crystal; symmetry; functional; ΔEf [eV/atom]; measured
lead metastannate; P-31c; r²SCAN; -1.62; -
cubic VFeSb; -; r2SCAN+rVV10; -0.13; -
Sc3Ir10Zn7 intermetallic; C2/m; r²SCAN; -0.49; -
SrCuSeF; P4/nmm; r²SCAN; -2.26; -
tantalum vanadium oxide TaVO5; Pnma; r2SCAN+U; -2.79; -
PmAg4Zn2 intermetallic; I4/mmm; r²SCAN; -0.20; -
barium manganese ruthenium hydride BaMnRuH6; Fdd2; r²SCAN; -0.35; -
CsFeZrSe3; Cmcm; r2SCAN+rVV10; -1.28; -
yttrium chromium arsenide YCrAs2; R-3m; PBE; -0.78; -
rock salt tin monoselenide; Fm-3m; HSE06; -0.40; SnSe (Pnma): formation enthalpy = -83.27 kJ/mol (298 K, Knudsen effusion mass spectrometry)
CaCd(OH)4; Pm; r2SCAN+rVV10; -1.59; -
francium magnesium tin telluride Fr2MgSnTe4; I-42m; r2SCAN+rVV10; -0.90; -
MgThF6; Fm-3m; PBE0; -4.06; -
Ruddlesden-Popper Eu2TiO4; -; r²SCAN; -3.36; -
titanium chromium antimonide Ti5CrSb2; I4/mcm; r²SCAN; -0.38; -
GdRhTl5; P4/mmm; r²SCAN; -0.21; -
strontium zinc iridium oxide Sr2ZnIrO6; I4/m; r²SCAN; -2.01; -
chromium(II) selenide; P42/mmc; r²SCAN; -0.57; -
zinc chromium oxide ZnCrO3; P-1; r2SCAN+rVV10; -1.97; -
Gd3Ni2 intermetallic; Cmcm; PBE; -0.25; -
OsBeGe; I4mm; r²SCAN; -0.19; -
cesium manganese fluoride CsMn2F6; Fd-3m; PBE; -2.57; -
MnFe2O2F4; P42/mnm; r2SCAN+U+rVV10; -2.35; -
niobium manganese phosphide NbMnP; P-62m; r²SCAN; -0.84; -